DFT results

Cd2TiSnO6 (R3)
functional: DFT-PBEsol
mean atomic volume: 12.4 Å^3/atom

(100) ordered FeSe0.5Te0.5 surface (Pmmn), 7.8 Å slab
functional: DFT (LDA)
remark: doubtful: it includes the strain energy of another functional's geometry
γ_surf: 0.75 J/m²

TiV3O8 (C2/m)
functional: BLYP
net magnetic moment μ: 0.25 Bohr magnetons per atom

ordered Ge0.5Si2.5N4 (Pm), neutral point defect V_Si (site 3 of 5), 28-atom supercell, elemental reference states
functional: MACE-MPA-0 (machine-learned potential)
defect formation enthalpy ΔH_f: 10.19 eV

ZnAg3 (P63/mmc), (0001) surface, 6.9 Å film
functional: DFT-PBEsol
γ_surf: 0.97 J/m²

ordered Mg0.2Zn0.8O (I4/mmm)
functional: B3LYP
calculated E_gap: 3.48 eV
lab value: Mg0.2Zn0.8O (wurtzite, P63mc): band gap 3.58 eV (film, 300 K, UV-Vis transmittance and reflectance)

ordered Ta0.5Nb0.5N (P31m)
functional: AM05
remark: doubtful: it includes the strain energy of another functional's geometry
formation energy from the elements: -1.25 eV atom⁻¹

Sn2GeSe6 (C2/m)
functional: PET-OMat-S+D3(BJ) (machine-learned potential)
formation energy from the elements: -0.30 eV atom⁻¹

Sb2S3 (R-3m), sheet, 2 layers
functional: r2SCAN+D3(BJ)
ionization energy: 5.67 eV

CuNiAl (I4mm), (100) surface, 4.4 Å film
functional: DFT-PBE
γ_surf: 1.89 J/m²

ordered Ge0.625Si0.375 (P1)
functional: DFT-HSE06
calculated max. energy gap near E_F: 1.109 eV
calculated occupied-unoccupied gap: 1.109 eV

TiFeCo2 (Fm-3m)
functional: MACE-MPA-0 (machine-learned potential)
formation energy from the elements: -0.22 eV atom⁻¹

(010) BaIn2Al2 surface (Imm2), 4.7 Å slab
functional: DFT-PBEsol
γ_surf: 0.77 J/m²

NbSSe (P-3m1), freestanding sheet, 2-layer slab
functional: DFT (LDA)
work function φ: 5.87 eV

thortveitite (Sc2Si2O7) (C2/m), Hf substituting for Sc, 1 in 6
functional: DFT-PBE
remark: doubtful: the moment doesn't fit the electron count, so bands are partly filled on this k-mesh
net spin magnetic moment per cell: 0.852 μB
largest local magnetic moment (spin contribution): 0.148 μB

Mg5ZnO6 (Amm2), point defect Na_Mg (site 3 of 5), substitution level 1/20
functional: r2SCAN+D3(BJ)-ATM
calculated max. energy gap near E_F: 3.141 eV
calculated occupied-unoccupied gap: 0.000 eV

Al3As2PO12 (C2)
functional: HSEsol
calculated E_gap: 5.99 eV

(001) PtPdTe4 surface (P21/c), 6.6 Å slab
functional: DFT-PBEsol
γ_surf: 0.35 J/m²

chalcopyrite silver aluminium selenide
functional: HSE06@PBE
calculated E_gap: 2.20 eV
lab value: band gap 2.55 eV (chalcopyrite)

Au2In3Sb (R3m), Cd substituting for Au (next to 5 In and 3 Sb), 1 in 8
functional: DFT-PBEsol
length of lattice vector a: 4.652 Å
unit-cell edge length c: 23.32 Å
average distance from the impurity site to the 8 nearest atoms: 2.962 Å
change in cell volume per atom: 1.544 %

(11-20) GdInN2 surface (R-3m), 5.2 Å slab
functional: HSE06+D3(BJ)
ionization energy: 3.86 eV

(110) zinc-blende tin carbide surface (F-43m), 3.6-Å-thick slab passivated with hydrogen
functional: DFT-PBEsol
γ (relative to bulk and molecular H2): -0.236 J/m²

Y2Ga2AlInN6 (P1)
functional: DFT-PBE
electron effective mass: 0.35 m_e

CuPN2 (I-42d), (110) surface, 6.2 Å film
functional: DFT (LDA)
ionization energy: 5.94 eV